Computed values

We ran DFT-HSE06 on ordered Mg0.4Cd0.4Hg0.2Te (R3m) (-3.6% biaxial strain in the (0001) plane) and found that its theoretical bandgap energy is 1.34 eV.
When GaTlK2Se6 (Cm) is calculated with evGW@r2SCAN, the theoretical bandgap energy is 0.83 eV.
When Hf2ScN3 (P-3m1) is calculated with DFT-HSE06, the theoretical bandgap energy is 0.00 eV.
When Al2ZrZn3Ir6 (Immm) (-1.5% biaxial strain in the (100) plane) is calculated with DFT-PBEsol, the theoretical bandgap energy is 0.00 eV.
When Al4Cu2Rh (Cmmm) is calculated with sX-LDA, the theoretical bandgap energy is 0.00 eV.
We ran DFT-PBEsol on stannous telluride (P42/mmc) (on the lattice of PtTe) and found that its theoretical bandgap energy is 0.00 eV. As measured, SnTe (phase not stated) has a band gap of 0.3 eV (8e+20 carriers per cm³, 4.2 K, p-type, tunnelling).
When Cs3KAu2As2 (Pm) is calculated with DFT-HSE06, the theoretical bandgap energy is 1.43 eV.
When Al2GaP3 (P3m1) (at 8 GPa) is calculated with GLLB-SC, the theoretical bandgap energy is 2.42 eV.
We ran DFT-PBEsol on TiNbW2N4 (Pmm2) and found that its theoretical bandgap energy is 0.00 eV.
We ran DFT-HSE06 on Hf3BN2 (Immm) and found that its theoretical bandgap energy is 0.00 eV.
When InAlAsSb (Pmm2) (+2.4% uniaxial strain along [010]) is calculated with BEEF-vdW, the theoretical bandgap energy is 0.00 eV.
When Ag2CuSr3As3 (R32) (-2% biaxial strain in the (10-10) plane) is calculated with DFT-HSE06, the theoretical bandgap energy is 0.00 eV.
When Rh2IrYC (P4/mmm) is calculated with DFT-HSE06, the theoretical bandgap energy is 0.00 eV.
We ran DFT (LDA) on Na3TeF (Pm-3m) (-2.4% biaxial strain in the (001) plane, other dimensions held) and found that its theoretical bandgap energy is 2.49 eV.
When PdScP (F-43m) (on the lattice of ScPdAs) is calculated with DFT-PBEsol, the theoretical bandgap energy is 0.57 eV.
When ordered In0.75Al0.25P (Pmm2) is calculated with evGW@r2SCAN, the theoretical bandgap energy is 1.87 eV. As measured, In0.75Al0.25P (alloy, P63mc) has a band gap of 2.05 eV (nanostructure, 300 K, cathodoluminescence).